Calculated properties

PBEsol predicts that Co₆BSiGe (space group P6̄) (treated as non-magnetic) has a lattice constant a of 6.297 Å, a lattice constant c of 2.608 Å, a density of 8.624 g/cm³ and a mean distance to the nearest neighbour of 2.186 Å. PET-OMat-S (machine-learned potential) predicts that Ti₅AgCo₄ (space group P4/mmm) has a volume of 14.1 Å³/atom. LDA gives Pt₄NbSe₈Te₂ (space group P3m1) (remark: doubtful: it includes the strain energy of another functional's geometry) a formation energy of -0.38 eV/atom. HSE06 predicts that In₂AuNi₂ (space group P3m1) has a formation energy of -0.18 eV/atom. PET-MAD-S 1.6 (machine-learned potential) predicts that Tl₂Ta₃S₆ (space group R32) has an elastic constant C44 of 14.80 GPa, a Poisson's ratio (Hill average) of 0.275, a longitudinal speed of sound in a polycrystal of 3.509 km/s, a transverse speed of sound in a polycrystal of 1.953 km/s and an elastic Debye temperature of 231.0 K. PET-OMat-S (machine-learned potential) gives Mn2Fe3Ni3 (space group R-3m) a bulk modulus of 116 GPa. PBEsol+DMFT predicts that ScTi2Cr3 (space group P4/mmm) (remark: not the ground state) has a largest lasting moment of a d shell in the paramagnet of 2.287 μB and a largest instantaneous moment of a d shell of 2.890 μB. SevenNet-0+D3(BJ) (machine-learned potential) gives Zr₂SrBaO₆ (space group Amm2) (biaxial ε_∥ = -2%, (100) plane) a volume of 14.4 Å³/atom. HSE06 predicts that CoAg7 (space group Fm-3m) (remark: not the ground state) has a calculated band gap of 0.00 eV. vdW-DF2 predicts that Zn₂SnPb₂Te₅ (space group R3m) (remark: doubtful: it includes the strain energy of another functional's geometry) has a formation energy of -0.15 eV/atom. HSE03 gives CrPtPd6 (space group P4/mmm) a density of states within about 0.2 eV of the Fermi level of 0.827 states/eV per atom, a spin polarisation near the Fermi level of 58.51 % and a largest spin moment on one atom of 3.687 μB. r²SCAN predicts that H6InGaN2F6 (space group Cm) (-1% biaxial strain in the (001) plane) has an energy relative to the unstrained cell of 0.748 meV/atom and a mean in-plane stress, positive in tension of -0.696 GPa. r2SCAN+D3(BJ) predicts that La4H11F (space group Cm) has a volume of 12.2 Å³/atom. PBEsol0 predicts that WO3 (space group Pbcn) has a calculated smallest direct gap of 3.508 eV. In experiments on WO3 (P21/c), the smallest direct gap is 3.5 eV (direct optical gap, photoelectrochemical). PET-OMAD-S (machine-learned potential) gives TlI-type SnS (biaxial ε_∥ = +1%, (001) plane) an energy relative to the unstrained cell of 0.921 meV/atom and a mean in-plane stress, positive in tension of 0.623 GPa. PBEsol predicts that Ni₃CuAg₆Ru₆ (space group Fmm2) ([001]–[100] shear strain: +6.75%) has a density of states within about 0.4 eV of the Fermi level of 1.045 states/eV per atom, an energy relative to the unstrained cell of 10.95 meV/atom and a shear stress of 3.615 GPa. MS1 predicts that B2 AlPd (space group Pm3̄m) has a volume of 14.1 Å³/atom. rev-vdW-DF2 gives MnTe₂ (space group R3̄m) (biaxial ε_∥ = -2.4%, (0001) plane) a density of states within about 0.2 eV of the Fermi level of 0.697 states/eV per atom, a spin polarisation near the Fermi level of -22.96 %, a largest spin moment on one atom of 2.767 μB, an energy relative to the unstrained cell of 5.001 meV/atom and a mean in-plane stress, positive in tension of -1.202 GPa. When unstrained MnTe2 (Pa-3) is measured, the ordered moment is 4.28 μB (for Mn, 4 K, neutron diffraction). r²SCAN predicts that Ca₂OF₂ (space group P3̄m1) has a bulk modulus of 94 GPa. PBEsol predicts that Al₅PtNi₂Co₂ (space group P2/m) has a density of states within about 0.2 eV of the Fermi level of 0.557 states/eV per atom. HSE06+D3 gives C₄H₂₀B₄Cl₂N₂O₆ (space group P1̄) (under an applied pressure of 1 GPa) a change in volume of -6.502 %. LDA gives Pt₂Nb (space group Immm) (remark: doubtful: it includes the strain energy of another functional's geometry) a formation energy of -0.73 eV/atom. r²SCAN gives Sn₃Co₂ (space group P4̄c2) a calculated band gap of 0.00 eV. PBEsol predicts that ordered Ir₂Si₀.₅Ge₀.₅ (space group Pmn2₁) ([100]–[001] shear strain: +1.8%) has a density of states within about 0.4 eV of the Fermi level of 0.514 states/eV per atom, an energy relative to the unstrained cell of 1.549 meV/atom and a shear stress of 2.027 GPa. LDA gives Al₂RuCu (space group P4/mmm) a density of states within about 0.4 eV of the Fermi level of 0.446 states/eV per atom. r²SCAN predicts that 6H-ZnS (space group P6₃mc) (uniaxial strain ε = +1.5% along [112̄0]) has a calculated band gap of 2.68 eV. When unstrained ZnS (6H, P63mc) is measured, the band gap is 3.84 eV. mBEEF predicts that PtPd3P (space group C2/m) has a density of states within about 0.2 eV of the Fermi level of 0.402 states/eV per atom. r2SCAN+D3(BJ) predicts that Sn₃S₂Te₄ (space group P3m1) (fixed Zr₃S₂Te₄ cell) has a mean distance to the nearest neighbour of 2.784 Å and a mean distance from the Sn site to its first shell of neighbours of 2.775 Å. r²SCAN gives CaFeIrGe2 (space group I-4m2) (+1.5% biaxial strain in the (100) plane) a volume of 17.9 Å³/atom. PBEsol predicts that TaCu6Al5 (space group Cmmm) (remark: without LO-TO splitting) has a highest zone-center phonon of 370 cm-1. HSE06+BSE gives LaFCl₂ (space group P6₃/mmc) (biaxial ε_∥ = +1.6%, (0001) plane) (remark: doubtful) a binding energy of the lowest direct exciton of 1.412 eV, an energy of the lowest bright exciton of 4.745 eV and a refractive index at 589 nm with excitons of 1.837. HSE06 predicts that AgTeS₂ (space group Pmn2₁) (biaxial ε_∥ = +1%, (010) plane) has a volume of 25.4 Å³/atom.